## Li2CdSnS4 [No. 121], (001)-plane biaxial strain: +1.5%
PBEsol+D3(BJ) results
average volume per atom: 22 Å³ per atom
measured: unstrained Li2CdSnS4 (Pmn21): volume 22.48 Å³/atom (296 K, diffraction)

## CdHgS2 [No. 122]
DFT-r2SCAN results
average volume per atom: 26 Å³ per atom